DFT results

NbAs (space group I41md)
functional: PET-OMAD-S (machine-learned potential)
volume: 17.2 Å³ per atom
experiment: volume 17.39 Å³/atom (diffraction)

CdMgSi2Sb4 (space group #82)
functional: mBEEF
volume: 30.0 Å³ per atom

IrPS (space group P213), +1.2% uniaxial strain along [001]
functional: SevenNet-0 (machine-learned potential)
volume: 15.4 Å³ per atom

PbH4O2BrCl (space group #8)
functional: HSE06
volume: 20.3 Å³ per atom